{"compound": "Ga3AlP4", "space_group": "P-4m2", "method": "PBEsol on HSE06 bands + SOC", "mobility of electrons parallel to the c axis at T = 300 K [cm² V⁻¹ s⁻¹]": 237.8, "electron mobility μ⊥ (perpendicular to the strained plane, T = 300 K) [cm² V⁻¹ s⁻¹]": 237.8}
{"compound": "BaTe3", "space_group": "Cmcm", "method": "PET-OMAD-S (machine-learned potential)", "remark": "doubtful: it relaxed to a cell whose proportions differ from the given one's by over 8%", "formation energy from the elements [eV per atom]": -0.76}
{"compound": "AlSbO3", "space_group": "R3m", "method": "HSE06", "calculated minimum direct band gap [eV]": 4.311}
{"compound": "Co3PtGeSi3", "space_group": "R3", "method": "PET-OMat-S (machine-learned potential)", "formation energy from the elements [eV per atom]": -0.43}
{"compound": "Sr2Ir2Zn3Cd", "space_group": "Pm", "method": "PBEsol", "isotropic aggregate VP [km s⁻¹]": 3.369, "transverse wave speed cT in a polycrystalline solid [km s⁻¹]": 1.626, "θD^el [K]": 192.3}
{"compound": "Ca2HfVN4", "space_group": "P2/m", "system": "on the lattice of Ca2HfTaN4", "method": "r2SCAN", "near-EF spin polarization [%]": 94.00, "maximum local spin moment [μB]": 0.939}
{"compound": "3R-LaCuO2", "system": "(0001) plane strained biaxially by -2.4%", "method": "HSE06", "calculated minimum direct band gap [eV]": 4.057, "energy difference ΔE with respect to the unstrained lattice [meV atom⁻¹]": 12.09, "average in-plane stress (tensile positive) [GPa]": -4.572}
{"compound": "fluorite-type PtAl2", "space_group": "Fm-3m", "system": "uniaxially strained by -2.4% along [001]", "method": "HSE12s", "remark": "without LO-TO splitting", "ω_max(Γ) [cm^-1]": 321}
{"compound": "PtPd5GeSi2", "space_group": "Amm2", "method": "PBEsol", "formation energy from the elements [eV per atom]": -0.68}
{"compound": "TiZnNi6", "space_group": "Cmmm", "method": "SevenNet-0 (machine-learned potential)", "remark": "without LO-TO splitting", "ω_max(Γ) [cm^-1]": 283}
{"compound": "CsRb2KH4", "space_group": "Cmmm", "method": "r²SCAN+D3(BJ)", "average electron effective mass [m_0]": 0.51}
{"compound": "InGa2Sb2As", "space_group": "Imm2", "method": "PBEsol", "remark": "without LO-TO splitting", "ω_max(Γ) [cm^-1]": 248}
{"compound": "Lu2PdAg", "space_group": "P4/mmm", "system": "on the lattice of Sc2PdAg", "method": "HSE06", "remark": "without LO-TO splitting", "ω_max(Γ) [cm^-1]": 150}
{"compound": "KLiBe2As2", "space_group": "P-3m1", "method": "MS0", "formation energy from the elements [eV per atom]": -0.52}
{"compound": "BaSrFe2C6", "space_group": "Fm-3m", "method": "PBEsol", "remark": "without LO-TO splitting", "ω_max(Γ) [cm^-1]": 658}
{"compound": "rhombohedral LaAlO3", "method": "B3LYP", "calculated minimum direct band gap [eV]": 5.902, "experimental value": "band gap = 5.6 eV (single crystal, optical measurement)"}
{"compound": "InGaPAs", "space_group": "Pmm2", "method": "r2SCAN", "volume per atom [Å^3/atom]": 24.2}
{"compound": "ScLaAl2Si2", "space_group": "P-3m1", "method": "HSE06", "lowest zone-centre optic mode frequency (negative when imaginary) [cm^-1]": 111.7}
{"compound": "Ba2AuCuAl6", "space_group": "R-3m", "method": "rev-vdW-DF2", "remark": "doubtful: it includes the strain energy of another functional's geometry", "formation energy from the elements [eV per atom]": -0.29}
{"compound": "SrV2O6", "space_group": "C2/m", "system": "under 2 GPa", "method": "PBEsol", "calculated Eg [eV]": 2.34}
{"compound": "YCuNiB2C", "space_group": "I-4m2", "method": "PBEsol", "formation energy from the elements [eV per atom]": -0.42}
{"compound": "Ga3BP4", "space_group": "R3m", "system": "uniaxially strained by -1% along [0001]", "method": "r2SCAN", "remark": "doubtful", "static dielectric constant": 11.0}
{"compound": "In5PAsSb3", "space_group": "R3m", "method": "r2SCAN", "a-axis length [angstrom]": 4.483, "c [angstrom]": 54.99, "volumetric mass density [g/cc]": 5.441, "⟨dNN⟩ [angstrom]": 2.696}
{"compound": "YNiGa2Al4", "space_group": "P4/mmm", "method": "MACE-MPA-0 (machine-learned potential)", "remark": "without LO-TO splitting", "ω_max(Γ) [cm^-1]": 328}
{"compound": "Zn4SSe2Te", "space_group": "I-42m", "method": "LDA", "calculated Eg [eV]": 1.30}
{"compound": "Ruddlesden-Popper Sr3Fe2O6", "method": "BEEF-vdW", "remark": "not the ground state", "calculated Eg [eV]": 0.00}
{"compound": "ZrS2", "space_group": "R-3m", "method": "vdW-DF-cx", "volume per atom [Å^3/atom]": 22.8}
{"compound": "Co4N", "space_group": "Pm-3m", "system": "(111) plane strained biaxially by -1.5%", "method": "r2SCAN", "lowest zone-centre optic mode frequency (negative when imaginary) [cm^-1]": 132.1}
{"compound": "Cd5HgTe6", "space_group": "P3m1", "method": "PBEsol", "remark": "doubtful: the gap is so narrow that the bands may be inverted", "hole effective mass (harmonic mean over directions) [m_0]": 0.094}
{"compound": "NaLiNb2O6", "space_group": "R3", "method": "PBEsol", "largest normal-mode wavenumber at the simulation cell's Brillouin-zone center [cm^-1]": 781.2, "mixing enthalpy with respect to R-3 LiNbO3 and R-3 NaNbO3 [meV atom⁻¹]": 8.952}
{"compound": "GeBiTe3", "space_group": "P-31m", "method": "r²SCAN+D3(BJ)", "remark": "doubtful", "average electron effective mass [m_0]": 0.19}
{"compound": "YRu2Cu2C", "space_group": "P4/mmm", "method": "SevenNet-0 (machine-learned potential)", "remark": "without LO-TO splitting", "ω_max(Γ) [cm^-1]": 308}